1. tetragonal InAuSb2 (space group P-4m2): DFT (LDA) formation energy 0.07 eV per atom
2. BaSr2Zn (space group P4/mmm): BLYP calculated bandgap energy 0.00 eV
3. PdCd (space group Pmma), on the lattice of PdAg: vdW-DF-C09 density of states N(E) averaged over approximately E_F ± 0.4 eV 0.280 states/eV per atom
4. tetragonal TiSn2 (space group I4/mcm): DFT (r2SCAN) density of states N(E) averaged over approximately E_F ± 0.4 eV 0.553 states/eV per atom, highest phonon frequency at q = 0 for the cell used in the calculation 284.1 cm⁻¹
5. cubic TiPtCuIn (space group F-43m): DFT (r2SCAN) average volume per atom 15.8 A^3/atom
6. orthorhombic MgCdHf2O6 (space group Amm2): DFT (r2SCAN) ε_∞ (isotropic average) 4.338, isotropically averaged refractive index n(λ → ∞) 2.083
7. tetragonal VCo3Al2 (space group P4/mmm), constrained to the ZrCo3Al2 lattice: r²SCAN+rVV10 net spin moment 0.42 μ_B/atom
8. tetragonal FePd2Pt (space group P4/mmm): r²SCAN+rVV10 net spin moment 1.15 μ_B/atom
9. rhombohedral Sn2Ge2SSe3 (space group R3m): MACE-MPA-0 (machine-learned potential) softest optical mode frequency at q = 0 (negative if unstable) 40.99 cm⁻¹
10. ZrAuGa (space group C2/m): DFT (r2SCAN) average volume per atom 18.3 A^3/atom
11. monoclinic Ga3AlSb2PN (space group Pm): WC density of states N(E) averaged over approximately E_F ± 0.4 eV 0.128 states/eV per atom, energy of mixing ΔE_mix (reference states: Ga3AlSb3N and Ga3AlP3N, both in space group Pmm2) 7.178 meV per atom
12. SrSbAs (space group P3m1), on the lattice of BaSbAs: optB88-vdW density of states N(E) averaged over approximately E_F ± 0.2 eV 0.262 states/eV per atom
13. orthorhombic MgY2O4 (space group Imma): hybrid DFT (HSE06) (remark: doubtful) harmonic mean of the directional hole effective masses 1.717 mₑ
14. tetragonal SnFCl (space group P4/nmm): QSGW calculated bandgap energy 4.45 eV
15. orthorhombic Ti2Nb2SeS (space group Imma), strained +3.38% in shear between [010] and [001]: BEEF-vdW density of states N(E) averaged over approximately E_F ± 0.4 eV 0.668 states/eV per atom, E_strain 1.319 meV per atom, shear stress 0.665 GPa
16. Co3PdN (space group Pm-3m): M06-SX largest single-site spin moment (m_max) 2.045 μ_B; vs observed: Co3PdN (Pm-3m): ordered moment = 1.2 μB (film, for Co, magnetometry)
17. trigonal NaInS2 (space group P3m1): AM05 formation energy -0.85 eV per atom
18. cubic Mn2CoSn (space group F-43m), +2.4% strain along [111], no Poisson relaxation: DFT (r2SCAN) (remark: without LO-TO splitting) maximum zone-center phonon frequency (no LO-TO splitting) 239 cm⁻¹
19. monoclinic TlCdInI2Br4 (space group C2): DFT-PBEsol longitudinal sound speed in the polycrystalline material 2.187 km/s, polycrystalline shear wave velocity 1.039 km/s, Debye temperature (elastic) 105.7 K
20. SeS (space group P1), +3% biaxial strain in the (010) plane: r²SCAN+D3(BJ) (remark: doubtful: it relaxed to a cell whose proportions differ from the given one's by over 8%) calculated direct band gap 1.491 eV
21. monoclinic CsRbSnBrCl3I2 (space group C2): DFT (r2SCAN) electron band mass 0.50 mₑ
22. trigonal BaLaPd2P2 (space group P-3m1), at 3 gigapascals: DFT-PBEsol density of states N(E) averaged over approximately E_F ± 0.2 eV 0.263 states/eV per atom
23. hexagonal LiLa2C3O9F (space group P-6m2): EV93 (remark: doubtful) harmonic mean of the directional hole effective masses 2.064 mₑ
24. tetragonal BeCdO2 (space group I-42d), -1% [100] uniaxial strain: SCAN+rVV10 E_strain 0.481 meV per atom, stress along the uniaxial loading direction (positive for tension) -1.369 GPa